Q: What does GGA-PBEsol give for tetragonal LaTaN2S (P4mm, #99)?
A: The bulk modulus is 113 GPa.

Task: estimate the PET-OMAD-S+D3(BJ) (machine-learned potential) result for monoclinic YLu2F3Br6 (C2/m, #12) (+0.5% strain applied along the [001] axis).
Answer: lowest optical phonon at the zone centre (negative if imaginary) 32.92 cm⁻¹

Q: What does PET-OMAD-S (machine-learned potential) give for bromellite (beryllium oxide) (-1.5% strain applied along the [0001] axis)?
A: The volume is 6.8 Å³ per atom.
In the lab, unstrained BeO (P63mc) shows a volume of 6.90 Å³/atom (diffraction).

Task: estimate the rVV10 result for Te4As3PI4 (P3m1).
Answer: lowest optical phonon at the zone centre (negative if imaginary) 59.04 cm⁻¹

Task: estimate the LDA result for cubic CaAlF6 (Fm-3m, #225) (remark: without LO-TO splitting).
Answer: highest zone-center phonon frequency 641 cm⁻¹

Q: What does r²SCAN give for monoclinic Ni3Cu2Pt (C2/m, #12)?
A: The calculated band gap is 0.00 eV.

Task: estimate the GGA-PBEsol result for rhombohedral Ba2Au (R-3m, #166).
Answer: elastic Debye temperature 94.65 K

Q: What does HSE give for rhombohedral zinc cyanamide (ZnCN2) (R-3m, #166)?
A: The calculated band gap is 3.42 eV.
As measured, ZnCN2 (I-42d) has a band gap of 4.32 eV (indirect gap).

Q: What does r²SCAN give for trigonal SrBeSbH (P3m1, #156)?
A: The lattice constant a is 4.238 Å, the lattice constant c is 4.930 Å, the density is 4.750 g/cm³ and the mean distance to the nearest neighbour is 1.983 Å.

Q: What does WC give for orthorhombic MnIr5 (Cmmm, #65)?
A: The density of states within about 0.2 eV of the Fermi level is 0.857 states/eV per atom, the spin polarisation near the Fermi level is 21.55 % and the largest spin moment on one atom is 2.598 μB.

Task: estimate the GGA-PBEsol result for tetragonal Ca2EuZn2Ga (I4/mmm, #139).
Answer: net magnetic moment 1.16 μB per atom

Q: What does mTASK give for La2SeSO6Cl2 (Pm)?
A: The calculated band gap is 5.43 eV.

Task: estimate the GGA-PBEsol result for hexagonal TaPd3 (P63/mmc, #194).
Answer: resistivity from phonons at 300 K (in the basal plane) 20.66 μΩ cm, resistivity from phonons at 300 K (along c) 31.92 μΩ cm, electron-phonon coupling constant λ 0.310 and electrons' mean free path at 300 K 10.29 nm

Q: What does GGA-PBEsol give for Cu2ZnPbS4 (I-42m)?
A: The formation energy is -0.39 eV per atom.

Q: What does GGA-PBEsol give for monoclinic TiNb4 (C2/m, #12)?
A: The volume is 17.3 Å³ per atom.

Q: What does HSE give for LiLaYC3O9F (P3m1) (remark: doubtful: it includes the strain energy of another functional's geometry)?
A: The energy of mixing from LiLa2C3O9F and LiY2C3O9F in the P-6m2 structure is 3.526 meV/atom.

Task: estimate the GGA-PBEsol result for orthorhombic RbCaAuS2 (Cmme, #67).
Answer: formation energy -1.23 eV per atom

Q: What does r2SCAN+D3(BJ)-ATM give for tetragonal ordered InAs0.25P0.25Sb0.5 (I-4, #82) (under uniaxial strain of +2% in the [001] direction, other dimensions fixed)?
A: The calculated smallest direct gap is 0.189 eV.

Q: What does rVV10 give for rhombohedral Ag2TeBr6 (R-3, #148)?
A: The shear modulus (Hill average) is 8.14 GPa, the Young's modulus (Hill average) is 21.70 GPa, the elastic constant C11 is 37.41 GPa, the elastic constant C12 is 19.18 GPa and the elastic constant C13 is 14.81 GPa.

Q: What does GGA-PBEsol give for trigonal ordered BeHg0.5Zn0.5S2 (P3m1, #156)?
A: The elastic Debye temperature is 342.6 K.

Task: estimate the HSE result for rhombohedral TaNb3C3 (R3m, #160).
Answer: volume 12.3 Å³ per atom

Q: What does HSE give for trigonal NbV2SiC4 (P3m1, #156)?
A: The lowest optical phonon at the zone centre (negative if imaginary) is 92.05 cm⁻¹.

Q: What does PET-MAD-S 1.6 (machine-learned potential) give for trigonal CsTlSnF6 (P312, #149)?
A: The shear modulus (Hill average) is 5.51 GPa, the Young's modulus (Hill average) is 14.88 GPa, the elastic constant C11 is 36.67 GPa, the elastic constant C12 is 28.62 GPa, the elastic constant C13 is 11.72 GPa and the elastic constant C33 is 12.15 GPa.

Q: What does r²SCAN give for trigonal KLuSe2 (P-3m1, #164) ((10-10) biaxial strain, ε = +1%)?
A: The lowest optical phonon at the zone centre (negative if imaginary) is 76.87 cm⁻¹, the mean electronic relative permittivity is 4.934 and the long-wavelength refractive index (mean over directions) is 2.221.

Task: estimate the B1WC result for tetragonal La5LiS8 (I-4, #82).
Answer: calculated band gap 2.83 eV

Q: What does r²SCAN give for monoclinic Li2LaAlTe4 (P2/m, #10)?
A: The calculated smallest direct gap is 0.662 eV.

Q: What does SCAN+rVV10 give for trigonal GeBiTe3 (P-31m, #162) (remark: doubtful)?
A: The mean electron effective mass is 0.08 electron masses.

Task: estimate the r²SCAN result for cubic MgScPtRh (F-43m, #216) (remark: without LO-TO splitting).
Answer: highest zone-center phonon frequency 300 cm⁻¹

Q: What does HISS give for tetragonal MgZr2Rh (P4mm, #99)?
A: The volume is 19.6 Å³ per atom.

Q: What does HISS give for IrRh2Zn (I-4m2)?
A: The volume is 13.5 Å³ per atom.

Q: What does LDA give for monoclinic CaGeCl4 (C2/m, #12)?
A: The volume is 24.6 Å³ per atom.

Q: What does SevenNet-l3i5 (machine-learned potential) give for monoclinic Ti2Ag3 (C2/m, #12)?
A: The lowest optical phonon at the zone centre (negative if imaginary) is 109.2 cm⁻¹.